Computed values

PBE predicts that NiAgIn$_3$ in P3m1 (biaxial ε$_∥$ = +1%, (10$\bar{1}$0) plane) has a volume of 21.0 Å³ per atom. LDA predicts that ordered Mg$_{0.5}$Zn$_{0.5}$O in C2/m has a volume of 12.0 Å³ per atom. LDA gives rock-salt titanium mononitride in Fm$\bar{3}$m (biaxial ε$_∥$ = -3%, (001) plane) a volume of 8.7 Å³ per atom. Measurements on unstrained TiN (Fm-3m) find a volume of 9.51 Å³/atom (diffraction). MACE-MPA-0 (machine-learned potential) gives GdPtSn$_2$ in P4/mmm a volume of 22.6 Å³ per atom. PET-OMat-S (machine-learned potential) predicts that K2MnF4 in I4/mmm has a volume of 17.3 Å³ per atom. r2SCAN+D3(BJ) predicts that W$_2$MoS$_6$ in P3m1 (biaxial ε$_∥$ = +1.5%, (0001) plane) has a volume of 18.3 Å³ per atom. rev-vdW-DF2 predicts that TaVSe$_5$ in I4mm (under an applied pressure of 1 GPa) has a volume of 36.2 Å³ per atom. PBE predicts that Fe$_2$AlB$_2$ MAB phase (biaxial ε$_∥$ = +1.6%, (001) plane) has a volume of 9.3 Å³ per atom. As measured, unstrained Fe2AlB2 (Cmmm) has a volume of 9.28 Å³/atom (diffraction).